First-principles data

Calculations on Nb$_5$Mo$_3$ in P4/mmm with DFT (r2SCAN) yield a shear modulus G of 61.0 GPa, a modulus of elasticity in tension of 167 GPa, a Poisson's ratio of 0.37, a density ρ of 9.17 g/cc, a bulk modulus B of 208 GPa and a universal anisotropy factor A$_U$ of 1.5.
Calculations on Zr$_4$C$_2$SbAs in P$\bar{6}$m2 with DFT (r2SCAN) yield a shear modulus G of 63.6 GPa, a modulus of elasticity in tension of 168 GPa, a Poisson's ratio of 0.32, a density ρ of 7.05 g/cc, a bulk modulus B of 153 GPa and a universal anisotropy factor A$_U$ of 1.8.
Calculations on SrYGa$_2$ in P4/mmm with DFT (r2SCAN) yield a shear modulus G of 26.5 GPa, a modulus of elasticity in tension of 66.9 GPa, a Poisson's ratio of 0.26, a density ρ of 5.09 g/cc, a bulk modulus B of 47.1 GPa and a universal anisotropy factor A$_U$ of 1.5.
With DFT (r2SCAN), we obtain for Y$_2$Ni$_2$B$_2$CN in P4mm a shear modulus G of 101 GPa, a modulus of elasticity in tension of 255 GPa, a Poisson's ratio of 0.26, a density ρ of 6.09 g/cc, a bulk modulus B of 178 GPa and a universal anisotropy factor A$_U$ of 0.15.
Calculations on TiPd2Zn in I4/mmm with DFT (r2SCAN) yield a shear modulus G of 60.8 GPa, a modulus of elasticity in tension of 163 GPa, a Poisson's ratio of 0.34, a density ρ of 9.32 g/cc, a bulk modulus B of 173 GPa and a universal anisotropy factor A$_U$ of 2.3.
Calculations on SrPtWO$_6$ in P312 with DFT (r2SCAN) yield a shear modulus G of 40.9 GPa, a modulus of elasticity in tension of 108 GPa, a Poisson's ratio of 0.33, a density ρ of 7.34 g/cc, a bulk modulus B of 93.9 GPa and a universal anisotropy factor A$_U$ of 0.75.
Calculations on Ba3Sr2Au4Zn2 in P-3m1 with r²SCAN+rVV10 yield a shear modulus G of 9.2 GPa, a modulus of elasticity in tension of 25.2 GPa, a Poisson's ratio of 0.36, a density ρ of 6.98 g/cc, a bulk modulus B of 29.1 GPa and a universal anisotropy factor A$_U$ of 0.78.
With DFT (r2SCAN), we obtain for Sr$_2$Mg$_2$GeSi in P4mm a shear modulus G of 33.9 GPa, a modulus of elasticity in tension of 81.2 GPa, a Poisson's ratio of 0.20, a density ρ of 3.46 g/cc, a bulk modulus B of 44.5 GPa and a universal anisotropy factor A$_U$ of 0.24.
Calculations on BaZn$_2$Al$_2$ in I4/mmm with DFT (r2SCAN) yield a shear modulus G of 38.7 GPa, a modulus of elasticity in tension of 93.5 GPa, a Poisson's ratio of 0.21, a density ρ of 4.82 g/cc, a bulk modulus B of 53.4 GPa and a universal anisotropy factor A$_U$ of 0.79.
With DFT (r2SCAN), we obtain for Ta$_2$CrRh in P4/mmm a shear modulus G of 74.8 GPa, a modulus of elasticity in tension of 204 GPa, a Poisson's ratio of 0.36, a density ρ of 14.1 g/cc, a bulk modulus B of 246 GPa and a universal anisotropy factor A$_U$ of 0.02.
With r²SCAN+rVV10, we obtain for TeSe$_2$ in C2 a shear modulus G of 13.5 GPa, a modulus of elasticity in tension of 33.5 GPa, a Poisson's ratio of 0.25, a density ρ of 5.48 g/cc, a bulk modulus B of 17.2 GPa and a universal anisotropy factor A$_U$ of 5.8.
Calculations on Sc$_3$ZrB$_8$ in P6/mmm with DFT (r2SCAN) yield a shear modulus G of 213 GPa, a modulus of elasticity in tension of 476 GPa, a Poisson's ratio of 0.12, a density ρ of 4.28 g/cc, a bulk modulus B of 206 GPa and a universal anisotropy factor A$_U$ of 0.08.
With DFT (r2SCAN), we obtain for Y$_3$MgPd$_2$CuAl$_2$ in Amm2 a shear modulus G of 35.6 GPa, a modulus of elasticity in tension of 94.1 GPa, a Poisson's ratio of 0.32, a density ρ of 5.68 g/cc, a bulk modulus B of 87.1 GPa and a universal anisotropy factor A$_U$ of 0.89.
With DFT (r2SCAN), we obtain for Ca$_3$Rh$_2$Zn$_4$ in C2/m a shear modulus G of 25.7 GPa, a modulus of elasticity in tension of 66.8 GPa, a Poisson's ratio of 0.30, a density ρ of 5.33 g/cc, a bulk modulus B of 54.6 GPa and a universal anisotropy factor A$_U$ of 0.53.
Calculations on La$_3$Au$_4$In$_2$ in C2/m with DFT (r2SCAN) yield a shear modulus G of 21.6 GPa, a modulus of elasticity in tension of 59.1 GPa, a Poisson's ratio of 0.37, a density ρ of 10.5 g/cc, a bulk modulus B of 71.3 GPa and a universal anisotropy factor A$_U$ of 1.5.
Calculations on CaMg$_8$Ir$_4$ in I4/mmm with DFT (r2SCAN) yield a shear modulus G of 40.1 GPa, a modulus of elasticity in tension of 105 GPa, a Poisson's ratio of 0.31, a density ρ of 7.01 g/cc, a bulk modulus B of 93.0 GPa and a universal anisotropy factor A$_U$ of 0.67.
With DFT (r2SCAN), we obtain for Ba3Pd4As4 in Pmmm a shear modulus G of 32.8 GPa, a modulus of elasticity in tension of 85.8 GPa, a Poisson's ratio of 0.31, a density ρ of 7.28 g/cc, a bulk modulus B of 72.7 GPa and a universal anisotropy factor A$_U$ of 0.10.
Calculations on Y3AgIn2 in P4/mmm with DFT (r2SCAN) yield a shear modulus G of 31.5 GPa, a modulus of elasticity in tension of 81.5 GPa, a Poisson's ratio of 0.29, a density ρ of 6.51 g/cc, a bulk modulus B of 65.4 GPa and a universal anisotropy factor A$_U$ of 0.92.
Calculations on ZrRuAl$_5$ in P4/mmm with DFT (r2SCAN) yield a shear modulus G of 78.2 GPa, a modulus of elasticity in tension of 193 GPa, a Poisson's ratio of 0.23, a density ρ of 4.59 g/cc, a bulk modulus B of 121 GPa and a universal anisotropy factor A$_U$ of 0.10.
Calculations on Nb$_2$Ni$_{12}$P$_7$ in P$\bar{6}$ with DFT (r2SCAN) yield a shear modulus G of 80.7 GPa, a modulus of elasticity in tension of 216 GPa, a Poisson's ratio of 0.34, a density ρ of 7.66 g/cc, a bulk modulus B of 219 GPa and a universal anisotropy factor A$_U$ of 0.02.
Calculations on NiTa2O6 in Pbcn with r²SCAN+U yield a shear modulus G of 83.7 GPa, a modulus of elasticity in tension of 216 GPa, a Poisson's ratio of 0.29, a density ρ of 8.50 g/cc, a bulk modulus B of 172 GPa and a universal anisotropy factor A$_U$ of 0.19.
Calculations on Cu$_4$Sb in I4/m with DFT (r2SCAN) yield a shear modulus G of 27.9 GPa, a modulus of elasticity in tension of 77.7 GPa, a Poisson's ratio of 0.39, a density ρ of 9.06 g/cc, a bulk modulus B of 121 GPa and a universal anisotropy factor A$_U$ of 2.1.
With DFT (r2SCAN), we obtain for ScMg2Ag in Cmcm a shear modulus G of 24.3 GPa, a modulus of elasticity in tension of 64.0 GPa, a Poisson's ratio of 0.32, a density ρ of 3.94 g/cc, a bulk modulus B of 58.4 GPa and a universal anisotropy factor A$_U$ of 3.5.
With DFT (r2SCAN), we obtain for Sc$_2$AgGe$_2$ in P4/mbm a shear modulus G of 58.3 GPa, a modulus of elasticity in tension of 146 GPa, a Poisson's ratio of 0.25, a density ρ of 6.09 g/cc, a bulk modulus B of 97.0 GPa and a universal anisotropy factor A$_U$ of 0.26.
Calculations on Ca$_3$AuSn$_2$ in P4/mmm with DFT (r2SCAN) yield a shear modulus G of 25.7 GPa, a modulus of elasticity in tension of 65.3 GPa, a Poisson's ratio of 0.27, a density ρ of 5.80 g/cc, a bulk modulus B of 46.9 GPa and a universal anisotropy factor A$_U$ of 0.10.
With DFT (r2SCAN), we obtain for Ta4CuB in P4/mcc a shear modulus G of 119 GPa, a modulus of elasticity in tension of 304 GPa, a Poisson's ratio of 0.28, a density ρ of 15 g/cc, a bulk modulus B of 228 GPa and a universal anisotropy factor A$_U$ of 0.14.
Calculations on La6BiP2Se3 in C2/m with r²SCAN+rVV10 yield a shear modulus G of 39.6 GPa, a modulus of elasticity in tension of 100 GPa, a Poisson's ratio of 0.26, a density ρ of 6.33 g/cc, a bulk modulus B of 70.5 GPa and a universal anisotropy factor A$_U$ of 1.5.
Calculations on rock-salt YbO with DFT (r2SCAN) yield a shear modulus G of 95.5 GPa, a modulus of elasticity in tension of 231 GPa, a Poisson's ratio of 0.21, a density ρ of 11.6 g/cc, a bulk modulus B of 132 GPa and a universal anisotropy factor A$_U$ of 0.20. When it is measured, the bulk modulus is 130 GPa (give or take 10, by x-ray diffraction under pressure).
Calculations on Mg3Hf2TiN6 in C2/m with DFT (r2SCAN) yield a shear modulus G of 150 GPa, a modulus of elasticity in tension of 361 GPa, a Poisson's ratio of 0.20, a density ρ of 7.23 g/cc, a bulk modulus B of 200 GPa and a universal anisotropy factor A$_U$ of 0.50.
With DFT (r2SCAN), we obtain for CeZnAsN in R$\bar{3}$m a shear modulus G of 48.9 GPa, a modulus of elasticity in tension of 125 GPa, a Poisson's ratio of 0.28, a density ρ of 6.72 g/cc, a bulk modulus B of 94.1 GPa and a universal anisotropy factor A$_U$ of 0.10.
Calculations on Ba$_5$TaN$_4$F$_2$ in Amm2 with DFT (r2SCAN) yield a shear modulus G of 22.7 GPa, a modulus of elasticity in tension of 60.4 GPa, a Poisson's ratio of 0.33, a density ρ of 6.10 g/cc, a bulk modulus B of 59.6 GPa and a universal anisotropy factor A$_U$ of 0.49.
Calculations on LaMg$_4$Ag$_2$ in P4$_2$/mnm with DFT (r2SCAN) yield a shear modulus G of 22.1 GPa, a modulus of elasticity in tension of 58.1 GPa, a Poisson's ratio of 0.31, a density ρ of 4.66 g/cc, a bulk modulus B of 51.8 GPa and a universal anisotropy factor A$_U$ of 0.59.